Calculations on the (11-20) surface plane of In<sub>4</sub>NAs<sub>3</sub> in R3m, rhombohedral (6.1 Å thick layer) with GGA-PBEsol yield an ionisation energy of 4.75 eV.
Calculations on the (100) surface of rutile SnO2 in P42/mnm (9.5 Å film) with GGA-PBEsol yield an ionisation energy of 8.10 eV. As measured, SnO2 (rutile, P42/mnm) has an ionisation energy of 8.5 eV.
Calculations on the (11-20) surface plane of Ca<sub>2</sub>NI in R-3m, rhombohedral (3.8 Å thick layer) with GGA-PBEsol yield an ionisation energy of 3.39 eV.
Calculations on a 2D sheet of InGaSe<sub>2</sub> in P3m1, trigonal (2 ML) with HSE (remark: doubtful) yield an ionisation energy of 6.14 eV.
With PBE+D3(BJ), we obtain for the (11-20) surface plane of Al<sub>5</sub>AsSb<sub>4</sub> in R3m, rhombohedral (6.4 Å thick layer) an ionisation energy of 4.82 eV.
Calculations on a 2D sheet of lead bromide in P6<sub>3</sub>mc, hexagonal (1-layer slab) with HSE03 yield an ionisation energy of 7.64 eV.
With PBE+D3, we obtain for the (110) surface plane of GeSiO<sub>4</sub> in C222<sub>1</sub>, orthorhombic (10.1 Å thick layer) an ionisation energy of 8.28 eV.
Calculations on the (010) surface of Ti2N2O in Cc (10.2 Å film) with GGA-PBEsol yield an ionisation energy of 6.36 eV.
Calculations on a 2D sheet of AlB<sub>2</sub>N<sub>3</sub> with HSE yield an ionisation energy of 6.15 eV.
With PBE+D3(BJ), we obtain for a 2D sheet of antimony trisulfide in C2/m, monoclinic (1-layer slab) an ionisation energy of 6.09 eV.
Calculations on the (11-20) surface of CdZnSe2 in R3m (4.1 Å film) with GGA-PBEsol yield an ionisation energy of 5.78 eV.
Calculations on the (11-20) surface plane of AlBN<sub>2</sub> in P3m1, trigonal (7.1 Å thick layer) with WC yield an ionisation energy of 5.02 eV.